With GGA-PBE, we obtain for MgAl2O4 (magnesium aluminum oxide) (space group R3m, No. 160) ((0001) plane strained biaxially by -1.5%) (remark: without LO-TO splitting) a highest optical phonon frequency at Γ of 774 cm⁻¹. Experimentally, unstrained MgAl2O4 (cubic spinel, Fd-3m) has a highest zone-centre phonon of 768 cm⁻¹ (single crystal, confocal Raman).
With GGA-PBEsol, we obtain for ordered ZnS0.5Te0.5 (space group R3m, No. 160) (remark: without LO-TO splitting) a highest optical phonon frequency at Γ of 309 cm⁻¹.
With GGA-PBEsol, we obtain for ordered CdS0.5Te0.5 (space group P3m1, No. 156) ((0001) plane strained biaxially by -0.75%) (remark: without LO-TO splitting) a highest optical phonon frequency at Γ of 262 cm⁻¹.
Calculations on Hf2Co3Pt3B2 (space group P4mm, No. 99) with MACE-MPA-0 (machine-learned potential) (remark: without LO-TO splitting) yield a highest optical phonon frequency at Γ of 627 cm⁻¹.
Calculations on GeSi2 (space group C2/m, No. 12) ((001) plane strained biaxially by -1.5%) with PET-MAD-S 1.6 (machine-learned potential) (remark: without LO-TO splitting) yield a highest optical phonon frequency at Γ of 512 cm⁻¹.
Calculations on Hf3SiNb2N6 (space group P-3m1, No. 164) with MACE-MPA-0 (machine-learned potential) (remark: without LO-TO splitting) yield a highest optical phonon frequency at Γ of 510 cm⁻¹.
Calculations on ordered AlSb0.25As0.75 (space group P-43m, No. 215) with PBE+D3 (remark: without LO-TO splitting) yield a highest optical phonon frequency at Γ of 386 cm⁻¹.
With PET-OMat-S (machine-learned potential), we obtain for KYAu2Al2 (space group Cm, No. 8) (remark: without LO-TO splitting) a highest optical phonon frequency at Γ of 308 cm⁻¹.